Simulation summary

Task: estimate the PBEsol result for ZrPtPdZn (I-4m2) (remark: without LO-TO splitting).
Answer: highest-frequency Γ mode without LO–TO splitting 220 cm⁻¹

Task: estimate the HISS result for GaIn4P3Sb2 (No. 160) (at 2 GPa).
Answer: calculated band gap 0.00 eV

Q: What does PET-OMat-S (machine-learned potential) give for MgIn2P2 (R-3m)?
A: The G_H is 26.17 GPa, the Hill-averaged Young's modulus is 67.67 GPa, the elastic constant C11 is 97.43 GPa, the elastic constant C12 is 34.20 GPa, the elastic constant C13 is 30.62 GPa and the elastic constant C33 is 104.0 GPa.

Task: estimate the LDA result for scandium copper rhodium silicide (Sc2CuRh3Si4) (No. 21).
Answer: density of states within about 0.4 eV of the Fermi energy 0.454 states/eV per atom

Task: estimate the LDA result for SnGeSi (No. 156) ((0001) biaxial strain, ε_∥ = +2%, ε_⊥ = 0).
Answer: density of states within about 0.2 eV of the Fermi energy 0.052 states/eV per atom

Task: estimate the B3PW91 result for Ga3In3Sb2P4 (No. 8).
Answer: calculated band gap 1.03 eV

Q: What does PBEsol give for normal spinel Al2MgO4 (under uniaxial strain of -1.5% in the [111] direction) (remark: without LO-TO splitting)?
A: The highest-frequency Γ mode without LO–TO splitting is 754 cm⁻¹.
When unstrained Al2MgO4 (cubic spinel, Fd-3m) is measured, the highest zone-centre phonon is 782 cm⁻¹ (single crystal, Raman spectroscopy).

Task: estimate the rev-vdW-DF2 result for the Rh-Sn compound RhSn2 (No. 225) (-1% (001) biaxial strain).
Answer: average volume per atom 22.4 A^3/atom
Experiment gives unstrained RhSn2 (I4/mcm) a volume of 19.37 Å³/atom (diffraction).

Q: What does HSE06+BSE give for w-BN (No. 186) ([11-20], [1-100] shear strain component = +1.5%)?
A: The electron–hole binding energy of the lowest direct excitonic state is 0.523 eV and the refractive index at 589 nm including excitonic effects is 2.199.
Experimentally, unstrained BN (hBN, P63/mmc) has an exciton binding energy of 149 meV (single crystal, optical absorption and cathodoluminescence). Experimentally, unstrained BN (phase not stated) has a refractive index of 2.07 (at 1.22e+06 nm, millimetre-wave).

Task: estimate the WC result for CuSiPS (No. 160) (remark: doubtful: it includes the strain energy of another functional's geometry).
Answer: E_form -0.37 eV/atom

Q: What does r²SCAN+rVV10 give for scandium indium aluminum nitride (Sc2InAl3N6) (No. 156) (with the lattice vectors of Sc2GaAl3N6)?
A: The calculated band gap is 1.55 eV.

Q: What does optPBE-vdW give for FePd2Cu (P4/mmm)?
A: The average volume per atom is 14.0 A^3/atom.

Q: What does HISS+SOC give for 2H-Au (relaxed from hcp) (remark: doubtful: it includes the strain energy of another functional's geometry)?
A: The structural energy difference ΔE relative to the fcc phase is 31.37 meV/atom.

Q: What does WC give for copper indium antimonide (Cu2InSb2) (No. 164)?
A: The density of states within about 0.2 eV of the Fermi energy is 0.394 states/eV per atom.

Task: estimate the HSE06 result for GaHg2AgSe2S2 (No. 8).
Answer: E_form -0.39 eV/atom

Task: estimate the EV93 result for the Mg-Zr-Ni compound MgZrNi2 (No. 225) ([001], [110] shear strain component = +2.25%).
Answer: density of states within about 0.2 eV of the Fermi energy 0.746 states/eV per atom and average electron speed at the Fermi level 4.365 10⁵ m/s

Q: What does PET-OMat-S (machine-learned potential) give for chalcopyrite InAgSe2 (No. 122) (+1.5% (110) biaxial strain) (remark: without LO-TO splitting)?
A: The highest-frequency Γ mode without LO–TO splitting is 187 cm⁻¹.
Experiment gives unstrained InAgSe2 (I-42d) a highest zone-centre phonon of 219 cm⁻¹ (single crystal, polarised far-infrared reflectivity at room temperature).

Q: What does rev-vdW-DF2 give for nickel aluminum germanide (NiAlGe) (No. 216) (under uniaxial strain of +2.4% in the [110] direction)?
A: The density of states within about 0.2 eV of the Fermi energy is 0.358 states/eV per atom, the average electron speed at the Fermi level is 8.503 10⁵ m/s, the strain energy per atom is 3.592 meV/atom and the longitudinal stress in uniaxial tension (+) or compression (−) is 3.307 GPa.

Q: What does HSE06 give for CaPd2P4 (I4/mmm) (on the lattice of BaPd2P4)?
A: The calculated band gap is 0.00 eV.

Q: What does PBEsol give for Hg8S6SeTe (No. 160)?
A: The softest optical mode frequency at q = 0 (negative if unstable) is 11.96 cm⁻¹.

Task: estimate the r2SCAN result for the Ti-V-Ru compound TiV2Ru (No. 216).
Answer: softest optical mode frequency at q = 0 (negative if unstable) 218.8 cm⁻¹

Task: estimate the WC result for TiCo2Pt (P4/mmm) (-2.25% biaxial strain in the (001) plane).
Answer: magnetization M 0.45 μB/atom

Task: estimate the r2SCAN result for Na2MgSnBr6 (R3).
Answer: conduction-band effective mass 0.85 m0

Q: What does HSE06 give for cobalt rhodium silicide (Co3RhSi8) (No. 89)?
A: The density of states within about 0.4 eV of the Fermi energy is 0.244 states/eV per atom, the maximum zone-centre phonon frequency ω_max of the modelled cell is 441.6 cm⁻¹ and the energy relative to the composition-weighted average of CoSi2 and RhSi2 in their I4/mcm forms is 19.38 meV/atom.

Task: estimate the r²SCAN+rVV10 result for HgMg4S2Se3 (No. 160).
Answer: hole effective mass (harmonic mean over directions) 0.379 m0

Q: What does AK13 give for Ba2AgAs (R3m)?
A: The conduction-band effective mass is 0.70 m0.

Task: estimate the PBEsol result for HfVCN (No. 129).
Answer: density of states within about 0.2 eV of the Fermi energy 0.437 states/eV per atom, G_H 170.9 GPa, Hill-averaged Young's modulus 423.5 GPa, elastic constant C11 558.4 GPa, elastic constant C12 210.8 GPa and elastic constant C13 131.6 GPa

Task: estimate the LDA result for the Nb-Ru-Zn compound Nb2RuZn (No. 123).
Answer: density of states within about 0.4 eV of the Fermi energy 0.754 states/eV per atom

Task: estimate the PBEsol result for gallium niobium oxide (GaNbO4) (No. 216).
Answer: K_0 91 GPa

Task: estimate the LDA result for Ca2Sb2O7 (No. 12).
Answer: conduction-band effective mass 0.47 m0

Task: estimate the MACE-MPA-0 (machine-learned potential) result for RbNa2CuS2 (I4/mmm) (remark: without LO-TO splitting).
Answer: highest-frequency Γ mode without LO–TO splitting 413 cm⁻¹

Q: What does DSH give for BAl2N3 (Cmc21)?
A: The calculated direct band gap is 7.009 eV.